{"compound": "LiGaSe2", "space_group": "P3m1, trigonal", "method": "r2SCAN+rVV10", "calculated electronic band gap [eV]": 0.39, "measured": "LiGaSe2 (Pna21): band gap = 3.3 eV (powder, diffuse reflectance)"}
{"compound": "Mg8Cd8Sn16P31N", "space_group": "P1, triclinic", "method": "HSEsol", "calculated fundamental gap including spin–orbit effects [eV]": 1.43, "theoretical density [g cm⁻³]": 4.26, "decomposition energy (negative if stable) [meV per atom]": 42}
{"compound": "Ca2PaN3", "space_group": "Cmcm, orthorhombic", "method": "r2SCAN", "ΔH_f [eV atom⁻¹]": -1.33}
{"compound": "Hf4TlGaPbN2", "space_group": "Pmn21", "system": "(010) surface", "method": "r2SCAN", "remark": "on (010), next to Pb and Tl", "H2 dissociation barrier starting from the gas-phase molecule at the r2SCAN level [eV]": 1.35, "H2 dissociation TS energy (r2SCAN) [eV]": 1.35, "DFT-r2SCAN energy of side-by-side H2 dissociation products [eV]": 1.02}
{"compound": "Se8S", "space_group": "C2", "system": "interstitial H", "method": "r2SCAN+rVV10, against HSE06's band edges", "remark": "relaxed again to a volume 9% smaller than its try's", "depth of the donor charge transition level from the CBM [eV]": 0.91, "acceptor ionization energy ΔE_A from the valence band edge [eV]": 0.89, "depth of the defect's deepest level from the nearer band edge [eV]": 0.83, "E_f(H_i⁺, E_F = E_VBM) [eV]": 0.84}
{"compound": "Fe4Sb2O9", "space_group": "Pbam, orthorhombic", "system": "(010) surface", "method": "r2SCAN", "valence band maximum below the vacuum level [eV]": 5.73}
{"compound": "Pd5Cd", "space_group": "C2/m, monoclinic", "method": "LDA", "total magnetic moment per atom [Bohr magnetons per atom]": 0.00}
{"compound": "BiSc7In8F48", "space_group": "R-3", "method": "r2SCAN0", "total magnetic moment per atom [Bohr magnetons per atom]": 0.00}